## PdPtTi$_2$ (Cmmm, #65)
LDA results
mean density of states in a window of roughly ±0.2 eV centred on E$_F$: 1.035 states/eV per atom
⟨v$_F$⟩: 3.934 10⁵ m/s

## HfSiTi (Fmmm, #69)
PBEsol results
polycrystalline P-wave velocity: 5.760 km s⁻¹
transverse acoustic velocity v$_T$ in polycrystalline form: 3.454 km s⁻¹
Debye temperature from elastic constants: 445.1 K

## theta-NTa
HSE06 results
volume: 10.7 Å³ per atom
experimental value: volume = 10.78 Å³/atom (diffraction)

## C$_3$Ca$_3$Se (P-6m2, #187)
PBEsol results
formation energy: -0.59 eV per atom

## Ga7P3N2Sb2 (R3m)
PBEsol results
mean density of states in a window of roughly ±0.4 eV centred on E$_F$: 0.130 states/eV per atom

## NiPtTiZn (I-4m2, #119), -2.25% [100] uniaxial strain
MGGAC results
⟨v$_F$⟩: 1.694 10⁵ m/s

## CuHfNiRh (Pmmm, #47), (001) in-plane biaxial strain of +0.8%
r²SCAN results
mean density of states in a window of roughly ±0.2 eV centred on E$_F$: 0.260 states/eV per atom
⟨v$_F$⟩: 3.197 10⁵ m/s
strain energy per atom: 1.692 meV per atom
average in-plane normal stress (+ tensile, − compressive): 2.403 GPa

## ZrAuZn (P63/mmc)
HSE06 results
mean density of states in a window of roughly ±0.2 eV centred on E$_F$: 0.442 states/eV per atom

## CsS$_2$Y (R-3m, #166)
LDA results
volume: 27.1 Å³ per atom

## CdMgS$_2$Se$_2$Zn$_2$ (C2, #5), (001) in-plane biaxial strain of -1.5%
HSE06 results
calculated lowest direct bandgap: 2.749 eV
strain energy per atom: 2.828 meV per atom
average in-plane normal stress (+ tensile, − compressive): -1.289 GPa

## ordered ScSb$_{0.2}$As$_{0.8}$ (Immm, #71)
PBEsol results
lowest zone-centre optic mode frequency (negative when imaginary): 69.54 1/cm

## AsIn$_3$P$_2$ (C2/m, #12)
PBEsol results
formation energy: -0.09 eV per atom

## Hf$_2$MoN (Immm, #71)
r2SCAN+SOC results
mean density of states in a window of roughly ±0.2 eV centred on E$_F$: 0.628 states/eV per atom
⟨v$_F$⟩: 2.929 10⁵ m/s

## Ba$_2$MnSe$_6$Ti (P-3m1, #164), (0001) in-plane biaxial strain of +2.25%
PBEsol results
remark: not the ground state
lowest zone-centre optic mode frequency (negative when imaginary): -39.61 1/cm

## Cd$_2$SnTe$_5$Zn$_2$ (R3m, #160)
LDA results
electron effective mass: 0.65 m₀

## TaWMo2As4 (Pmm2), on the lattice of TaWMo2P4
r2SCAN+D3(BJ)-ATM results
mean density of states in a window of roughly ±0.2 eV centred on E$_F$: 0.421 states/eV per atom

## L21 AlFe$_2$Ta, under an applied pressure of 4 GPa
TASK results
calculated lowest direct bandgap: 0.728 eV

## Au$_2$CuIn$_2$Sn (P-4m2, #115)
PBEsol+SOC results
mean density of states in a window of roughly ±0.2 eV centred on E$_F$: 0.381 states/eV per atom

## CuHfPdRh (Pmmm, #47)
PBEsol results
Hill-averaged Poisson ratio: 0.300
polycrystalline P-wave velocity: 5.041 km s⁻¹
transverse acoustic velocity v$_T$ in polycrystalline form: 2.695 km s⁻¹
Debye temperature from elastic constants: 366.6 K

## Co$_2$LaZr (P4/mmm, #123)
MACE-MPA-0 (machine-learned potential) results
formation energy: -0.12 eV per atom

## N$_2$Nb$_2$RuTi (Imm2, #44), same cell size and shape as TiMo$_2$RuN$_2$
HISS results
calculated energy gap: 0.00 eV

## Co$_5$Ta (Cmmm, #65)
r²SCAN results
crystallographic density D$_x$: 11.30 g/cc
average nearest-neighbor distance: 2.456 Å
lattice constant a: 3.555 Å
unit cell dimension b: 11.00 Å
unit cell dimension c: 3.576 Å
average Co-site bond length (12 nearest neighbors): 2.537 Å

## Fe$_3$Hf$_2$Ru$_3$Sn$_3$Ti (Imm2, #44)
PBEsol results
lowest zone-centre optic mode frequency (negative when imaginary): 111.9 1/cm

## TeS (P1), -2% biaxial strain in the (001) plane
PBEsol results
volume: 25.4 Å³ per atom